Computed values

r²SCAN+rVV10 gives GeSiS3 in P21/c an E_f of -0.55 eV per atom. DFT-r2SCAN predicts that WSe2: monolayer WSe2 with 1 Au, 1 F and 2 W added, and 3 Se removed, structure 686846 has an energy relative to the initial configuration of -5.42 eV. Experimentally, AlMoB (Cmcm) has a volume of 11.61 Å³/atom (diffraction). r²SCAN+rVV10 predicts that AlMoB MAB phase has a V/N of 11.5 A^3/atom. r²SCAN, with faces that a learned potential relaxed and DFT didn't gives MnLaSi in #129 an E_form of a 5 nm particle from MLFF-relaxed slabs not re-relaxed in DFT of -0.406 eV per atom. the study of a defect (r²SCAN, against HSE06's band edges) predicts that interstitial H in IrRhCu₂O₄ in #166 has a defect formation energy for a midgap Fermi level, minimized over the allowed atomic chemical potentials of 1.63 eV and a ΔE_form(H_i, q = +1) at the VBM of 1.02 eV. HSE06+D3 gives AlB2N3 in P-62m a magnetic moment per atom of 0.00 Bohr magnetons per atom. DFT-r2SCAN predicts that Mg₁₃Lu₄Nd₃ in #160 has a calculated density of 4.70 g/cm^3, an E_compound − E_competing phases of 8 meV atom⁻¹ and a Fermi-level density of states of 0.60 per eV per atom. In the lab, CaSiO3 (phase not stated) shows a formation enthalpy of -1630 kJ/mol (298 K). DFT-r2SCAN gives CaSiO3 in I4/mcm an E_f of -3.08 eV per atom. band alignment in G0W0 (on r²SCAN's bands) gives the (100) surface of AlInZnSe₄ in #82 an ionisation energy of the most stable surface (G₀W₀) of 7.71 eV and an electron affinity χ at the G_0W_0 level of 4.73 eV. DFT-r2SCAN predicts that CsMoO₄H in #14 has a high-frequency dielectric constant ε∞ (r2SCAN) of 2.67. Experimentally, V2GdK2RbO8 (P-3m1) has a volume of 17.03 Å³/atom (diffraction). DFT-r2SCAN predicts that V₂GdK₂RbO₈ in #164 has a V/N of 16.9 A^3/atom. DFT-r2SCAN gives Be₃Te₂IBr in #122 an E_f of -0.63 eV per atom. DFT-r2SCAN gives the (101̄2) surface of SnCuAc in #194 (remark: on (10−12), nearest to Cu) an E_ads(dissociated CH₄, adjacent fragments, r2SCAN) of -0.18 eV. r²SCAN+rVV10 predicts that PbK₂F₆ in #164 has a highest hole effective mass in any crystal direction of 10.52 mₑ, an energy separation between the highest and second-highest valence bands at the VBM k-point of 0.20 eV, a smallest vertical gap to the next band up among states near the conduction band edge of 5.00 eV and a minimum VB1–VB2 splitting over states near the VBM of 0.00 eV. Measurements on Ir3Pa (Pm-3m) find a volume of 16.57 Å³/atom (diffraction). DFT-r2SCAN gives Cu3Au-type Ir₃Pa a V/N of 16.8 A^3/atom. DFT-r2SCAN gives Mo₂LuRbO₈ in #164 a calculated density of 4.12 g/cm^3, an E_compound − E_competing phases of 16 meV atom⁻¹ and an E_coh of 5.83 eV per atom.